Calculated properties

DFT-PBEsol gives NiCoSi in Pnma a calculated density of 7.678 g/cm3, a mean nearest-neighbour distance of 2.298 angstrom, a lattice parameter a of 4.866 angstrom, a length of lattice vector b of 3.696 angstrom, a unit-cell edge length c of 7.010 angstrom and a ⟨d⟩ from the Ni site to its 15 NNs of 2.625 angstrom. As measured, it has a = 4.964 Å (powder, Guinier X-ray diffraction, on the paper's own axes). DFT-PBEsol predicts that Cd₄S₂SeTe in P3m1 (P3m1 ordering, 10% unlike pairs) has a calculated density of 5.419 g/cm3, a mean nearest-neighbour distance of 2.586 angstrom, a lattice parameter a of 4.269 angstrom and a unit-cell edge length c of 27.98 angstrom. DFT-PBEsol predicts that InAl₂N₃ in P3m1 has a calculated density of 4.835 g/cm3, a mean nearest-neighbour distance of 1.922 angstrom, a lattice parameter a of 3.229 angstrom, a unit-cell edge length c of 8.018 angstrom and a ⟨d⟩ from the In site to its 4 NNs of 2.103 angstrom. rev-vdW-DF2 predicts that β-stannous selenide has a calculated density of 6.129 g/cm3, a mean nearest-neighbour distance of 2.741 angstrom, a lattice parameter a of 4.263 angstrom, a length of lattice vector b of 11.76 angstrom, a unit-cell edge length c of 4.274 angstrom and a ⟨d⟩ from the Sn site to its 5 NNs of 2.968 angstrom. In the lab, SnSe (orthorhombic, Pnma) shows a density of 6.179 g/cm³ (300 K). DFT-PBEsol predicts that La₃Tl in Pm3̄m (+1% equibiaxial strain in (001)) has a calculated density of 8.338 g/cm3, a mean nearest-neighbour distance of 3.511 angstrom, a shortest La–neighbor distance in the first coordination shell of 3.511 angstrom, a longest La–neighbour distance in the first coordination sphere of 3.549 angstrom and a perpendicular strain ε_⊥ along the (001) normal of -1.175 %. DFT-PBEsol predicts that InAl2Sb2As in Imm2 has a calculated density of 4.693 g/cm3, a mean nearest-neighbour distance of 2.560 angstrom, a lattice parameter a of 4.349 angstrom, a length of lattice vector b of 12.95 angstrom, a unit-cell edge length c of 6.124 angstrom and a ⟨d⟩ from the Sb site to its 4 NNs of 2.704 angstrom. PBE+D3(BJ) predicts that MgCuPCl in R3m has a calculated density of 3.406 g/cm3, a mean nearest-neighbour distance of 2.365 angstrom, a lattice parameter a of 3.644 angstrom, a unit-cell edge length c of 19.62 angstrom and a ⟨d⟩ from the Cu site to its 3 NNs of 2.204 angstrom. DFT-PBEsol predicts that SnPb₃Ge₄ in Pmm2 has a calculated density of 6.981 g/cm3, a mean nearest-neighbour distance of 2.692 angstrom, a lattice parameter a of 4.426 angstrom, a length of lattice vector b of 8.846 angstrom, a unit-cell edge length c of 6.262 angstrom and a ⟨d⟩ from the Pb site to its 4 NNs of 2.726 angstrom. DFT-PBEsol predicts that Ge₃S₂Se in Immm has a calculated density of 5.035 g/cm3, a mean nearest-neighbour distance of 2.677 angstrom, a lattice parameter a of 3.827 angstrom, a length of lattice vector b of 5.421 angstrom, a unit-cell edge length c of 11.48 angstrom and a ⟨d⟩ from the Ge site to its 6 NNs of 2.708 angstrom. DFT (r2SCAN) gives In₃Ag₅O₄ in P2 a calculated density of 6.957 g/cm3, a mean nearest-neighbour distance of 2.113 angstrom, a lattice parameter a of 4.691 angstrom, a length of lattice vector b of 7.530 angstrom, a unit-cell edge length c of 6.415 angstrom and an angle between the a and c axes of the conventional cell of 93.08 degrees. DFT-PBEsol gives Pt₇Rh in P4/mmm a calculated density of 20.30 g/cm3, a mean nearest-neighbour distance of 2.691 angstrom, a lattice parameter a of 6.677 angstrom, a unit-cell edge length c of 2.694 angstrom and a ⟨d⟩ from the Pt site to its 12 NNs of 2.816 angstrom. DFT-PBEsol predicts that Y₃GaAl₄O₁₂ in R3 has a calculated density of 5.310 g/cm3, a mean nearest-neighbour distance of 1.934 angstrom, a lattice parameter a of 5.173 angstrom, a unit-cell edge length c of 25.77 angstrom and a ⟨d⟩ from the Y site to its 6 NNs of 2.335 angstrom. PBE+D3(BJ) predicts that NbPtS₄ in P2/m has a calculated density of 6.109 g/cm3, a mean nearest-neighbour distance of 2.425 angstrom, a lattice parameter a of 5.429 angstrom, a length of lattice vector b of 3.497 angstrom, a unit-cell edge length c of 5.960 angstrom and an angle between the a and c axes of the conventional cell of 90.81 degrees. PBE+D3(BJ) gives AgH₄SbO₄ in P2/m a calculated density of 4.561 g/cm3, a mean nearest-neighbour distance of 1.259 angstrom, a lattice parameter a of 4.534 angstrom, a length of lattice vector b of 3.676 angstrom, a unit-cell edge length c of 6.502 angstrom and an angle between the a and c axes of the conventional cell of 90.63 degrees. DFT-PBEsol gives GeSi₇C₈ in P3m1 a calculated density of 3.603 g/cm3, a mean nearest-neighbour distance of 1.891 angstrom, a lattice parameter a of 3.097 angstrom, a unit-cell edge length c of 20.28 angstrom and a ⟨d⟩ from the Ge site to its 4 NNs of 1.940 angstrom. DFT-PBEsol predicts that KLaFeTaO₆ in F4̄3m (remark: doubtful: the cells may be in different spin or electronic states, so their differences needn't come from the stated change) has a calculated density of 6.848 g/cm3, a mean nearest-neighbour distance of 2.137 angstrom and a lattice parameter a of 7.913 angstrom. DFT-PBEsol predicts that Ti₄Cr₂CN in P3̄m1 has a calculated density of 5.417 g/cm3, a mean nearest-neighbour distance of 2.231 angstrom, a lattice parameter a of 2.924 angstrom, a unit-cell edge length c of 13.31 angstrom and a ⟨d⟩ from the Cr site to its 12 NNs of 2.814 angstrom. DFT-PBE predicts that Nb₂CuCo in P4/mmm has a calculated density of 8.735 g/cm3, a mean nearest-neighbour distance of 2.688 angstrom, a lattice parameter a of 2.765 angstrom, a unit-cell edge length c of 7.666 angstrom and a ⟨d⟩ from the Cu site to its 14 NNs of 2.946 angstrom. DFT-PBE gives thallium monochloride in Fm3̄m (uniaxial [001] strain of +1.5%) a calculated density of 5.691 g/cm3, a mean nearest-neighbour distance of 3.251 angstrom, a shortest Tl–neighbor distance in the first coordination shell of 3.251 angstrom, a longest Tl–neighbour distance in the first coordination sphere of 3.309 angstrom and an average lateral strain of -0.279 %. When unstrained TlCl (NaCl structure, Fm-3m) is measured, the density is 6.37 g/cm³. DFT-PBEsol predicts that CdHgTe₂ in P3m1 has a calculated density of 6.893 g/cm3, a mean nearest-neighbour distance of 2.809 angstrom, a lattice parameter a of 4.586 angstrom, a unit-cell edge length c of 7.516 angstrom and a ⟨d⟩ from the Te site to its 4 NNs of 2.812 angstrom. DFT-PBEsol gives ScAgO₃ in Pm3̄m a calculated density of 5.451 g/cm3, a mean nearest-neighbour distance of 2.133 angstrom, a lattice parameter a of 3.940 angstrom and a ⟨d⟩ from the Sc site to its 12 NNs of 2.786 angstrom. DFT-PBEsol gives BiGeSbTe4 in I-4m2 a calculated density of 6.832 g/cm3, a mean nearest-neighbour distance of 2.984 angstrom, a lattice parameter a of 6.075 angstrom, a unit-cell edge length c of 12.04 angstrom and a ⟨d⟩ from the Bi site to its 6 NNs of 3.061 angstrom. DFT (r2SCAN) predicts that WMoN₂ in Amm2 has a calculated density of 12.51 g/cm3, a mean nearest-neighbour distance of 2.159 angstrom, a lattice parameter a of 5.771 angstrom, a length of lattice vector b of 5.721 angstrom and a unit-cell edge length c of 9.903 angstrom. DFT-PBE predicts that CaMg in Imma has a calculated density of 1.675 g/cm3, a mean nearest-neighbour distance of 3.488 angstrom, a lattice parameter a of 7.117 angstrom, a length of lattice vector b of 10.28 angstrom and a unit-cell edge length c of 6.977 angstrom.